DFT results

formula  space group  theory  cell volume per atom [Å³ per atom]  measured
NHS2O4F2  P21  r2SCAN+rVV10  13  -
RbK2Cu2F7  I4/mmm  r2SCAN+U  15  -
C8H7N3OS  P21/c  r2SCAN+rVV10  10  -
CsRbCoI4  P2_1/m  r2SCAN+U+rVV10  43  -
MgV4O10  Pmm2  r2SCAN+U  12  -
Ti5Ru6Sb  Immm  r2SCAN  15  -
C8H8O3  P-1  r2SCAN+rVV10  9  volume = 9.77 Å³/atom (296 K, diffraction)
AlV4Se8  F-43m  r2SCAN  20  -
ZrSnBi  P4/nmm  r2SCAN+rVV10  25  -
CuSeO3  C2/m  r2SCAN+rVV10  13  CuSeO3 (P-1): volume = 13.20 Å³/atom (diffraction)
CrCuAl  P4/nmm  r2SCAN  13  -
Ti2PtGa3  P6_3/mmc  r2SCAN  15  -